Computed values

compound & symmetry & system & method & remark & result & measured \\
\hline
YBi2O4Cl & P4/mmm & +2.25% uniaxial strain along [001], other dimensions held & PBE & - & mean nearest-neighbour distance 2.424 angstrom; distance from bismuth to the closest atom in its first coordination shell 2.253 angstrom; maximum first-shell bond length around bismuth 2.253 angstrom & - \\
CrFeO3 & R32 & +2.25% biaxial strain in the (11-20) plane & PBE & - & strain perpendicular to the (11$\bar{2}$0) plane -1.997 % & - \\
InBN2 & P-6m2 & - & rev-vdW-DF2 & doubtful & lattice constant c 6.694 angstrom & - \\
Al$_2$SSe & P$\bar{6}$m2, #187 & - & HSE06@PBE & - & calculated E$_{gap}$ 1.91 eV & - \\
CdGe$_2$MgP$_4$ & I$\bar{4}$, #82 & -2.4% biaxial strain in the (001) plane & PBEsol & - & harmonic mean of the directional hole effective masses 0.254 mₑ; strain energy 7.539 meV/atom; mean in-plane stress σ$_∥$ (positive = tensile) -2.307 GPa & - \\
B$_2$O$_6$PbSn & R$\bar{3}$, #148 & - & PW91 & - & mean atomic volume 12.4 Å³ per atom & - \\
Bi$_4$GeSnTe$_8$ & - & two-dimensional structure & HSE06@PBE & - & calculated E$_{gap}$ 0.53 eV & - \\
Ga$_4$SSe$_3$ & P3m1, #156 & - & PET-OMat-S+D3(BJ) (machine-learned potential) & - & heat of formation -0.59 eV/atom & - \\
BaSnO2S & P4/mmm & - & PBEsol & - & DOS at E$_F$ 0.130 states/eV per atom & - \\
strontium iron oxide (Sr$_4$Fe$_4$O$_{11}$) & Cmmm, #65 & -3% uniaxial strain along [001] & r2SCAN & - & magnetic moment 0.92 μ_B/atom & - \\
indium selenide (InSe) & - & two-dimensional structure & LDA & - & lowest zone-center optical phonon frequency (negative if imaginary) 66.42 cm^-1 & - \\
SiSn & Pmma, #51 & - & PBE0 & - & calculated E$_{gap}$ 0.20 eV & - \\
sodium gold oxide (NaAuO$_2$) & C2/m, #12 & - & r2SCAN & - & average electron effective mass 0.70 mₑ & - \\
SnSeS & - & sheet & HSE06@PBE & - & calculated E$_{gap}$ 1.59 eV & - \\
GaTe & - & sheet, -0.75% uniaxial strain along a shortest lattice vector & PBEsol & - & electron affinity (EA) 3.83 eV & - \\
S$_5$Se$_3$Sn$_4$ & Cm, #8 & - & PBE+D3(BJ) & - & distance from tin to the closest atom in its first coordination shell 2.590 angstrom; maximum first-shell bond length around tin 2.706 angstrom & - \\
RhCo$_2$ intermetallic & C2/m, #12 & -2% uniaxial strain along [010] & PBEsol & - & magnetic moment 1.21 μ_B/atom & - \\
molybdenum selenide (MoSe$_2$) & - & two-dimensional structure, +0.5% uniaxial strain along a shortest lattice vector & PBEsol & - & lowest zone-center optical phonon frequency (negative if imaginary) 167.6 cm^-1 & - \\
CoNi intermetallic & P4/mmm, #123 & +1.5% biaxial strain in the (001) plane & PBEsol & - & N(E) within ~0.2 eV of E$_F$ 1.194 states/eV per atom; degree of spin polarisation around E$_F$ -72.92 %; maximum atom-resolved spin moment 1.652 μB; strain energy 4.007 meV/atom; mean in-plane stress σ$_∥$ (positive = tensile) 4.208 GPa & unstrained CoNi (alloy, Fm-3m): ordered moment = 1.8 μB (for Co, neutron diffuse scattering) \\
calcium chloride (CaCl$_2$) & Fm$\bar{3}$m, #225 & +3% biaxial strain in the (001) plane, other dimensions held & PBEsol & - & lowest zone-center optical phonon frequency (negative if imaginary) 129.4 cm^-1; mean high-frequency relative permittivity 3.134; directionally averaged long-wavelength refractive index 1.770; linear birefringence (e-ray index minus o-ray index) -0.004 & unstrained CaCl2 (phase not stated): refractive index = 1.52 (orthorhombic) \\
TiNb2CN2 & P3m1 & - & PET-OMAD-S (machine-learned potential) & - & heat of formation -1.22 eV/atom & - \\
YSn2TaO6 & P4/mmm & at 12 GPa & RPBE & - & calculated lowest direct bandgap 1.488 eV & - \\
lithium iridium oxide (Li$_2$IrO$_3$) & C2/m, #12 & - & PBEsol & - & mean atomic volume 12.7 Å³ per atom & - \\
Cs2SiF6 & Fm-3m & +2% uniaxial strain along [111], other dimensions held & r2SCAN+D3(BJ) & - & low-frequency dielectric constant 4.9 & - \\
BaAuInAs2 & P3m1 & - & optB88-vdW & doubtful & polycrystalline shear modulus in the Voigt-Reuss-Hill approximation 14.05 GPa; E$_{VRH}$ 38.28 GPa; elastic stiffness c11 83.20 GPa; elastic stiffness c12 49.77 GPa; elastic stiffness c13 23.63 GPa; elastic stiffness c33 66.43 GPa & - \\
scheelite-type AgO$_4$Re & - & - & PBEsol0 & - & calculated lowest direct bandgap 4.697 eV & - \\
GeN$_4$Sn$_2$ & P2$_1$/m, #11 & +3% uniaxial strain along [001] & r2SCAN & - & maximum first-shell bond length around nitrogen 2.072 angstrom; average transverse strain -1.031 % & - \\
Pb$_2$SeTe$_2$Zn & P3m1, #156 & at 6 GPa & r2SCAN & - & mean atomic volume 26.4 Å³ per atom & - \\
CdMgSSe & P3m1, #156 & +1% uniaxial strain along [1-100] & PBE & - & harmonic mean of the directional hole effective masses 0.412 mₑ; strain energy 0.335 meV/atom; uniaxial tensile stress (negative in compression) 0.474 GPa & - \\
copper germanide (Cu$_5$Ge$_2$) & R$\bar{3}$m, #166 & -3.6% biaxial strain in the (0001) plane, other dimensions held & PBE & doubtful & strain energy 34.70 meV/atom & - \\
tetragonal O$_2$Zr & - & +2% uniaxial strain along [001], other dimensions held & PBEsol & - & calculated lowest direct bandgap 4.152 eV & O2Zr (tetragonal, P42/nmc): smallest direct gap = 5.87 eV (film, nanostructure, 5 nm layers in Al2O3 nanolaminate, Al2O3 absorption subtracted, optical transmission and reflection) \\
IPTa & P$\bar{6}$m2, #187 & - & PBE+D3(BJ) & - & N(E) within ~0.4 eV of E$_F$ 0.582 states/eV per atom & - \\